## Nb3Rh in Fm-3m
hybrid DFT (HSE06) results
remark: doubtful: it includes the strain energy of another functional's geometry
energy of formation: -0.30 eV/atom

## Li$_{2}$PbGeTeS$_{2}$Se in #8
DFT (r2SCAN) results
energy of formation: -0.82 eV/atom

## Rb$_{4}$K$_{2}$OTe$_{2}$ in #139
MS0 results
energy of formation: -1.10 eV/atom

## Sc2GeTe in R-3m
DFT (PBEsol) results
energy of formation: -1.07 eV/atom

## Sr5CaAg4Hg2 in C2/m
r2SCAN+SOC results
remark: doubtful: it includes the strain energy of another functional's geometry
energy of formation: -0.37 eV/atom

## Cu$_{3}$SbS$_{4}$ in #215
DFT (r2SCAN) results
energy of formation: -0.33 eV/atom
observed: Cu3SbS4 (I-42m): formation enthalpy -248 kJ/mol, or -0.321 eV/atom (powder, 298 K, EMF)

## strontium yttrate (SrY$_{2}$O$_{4}$) in #227
DFT (r2SCAN) results
energy of formation: -3.61 eV/atom

## MgSn$_{2}$Te$_{3}$ in #164
TPSS results
energy of formation: -0.50 eV/atom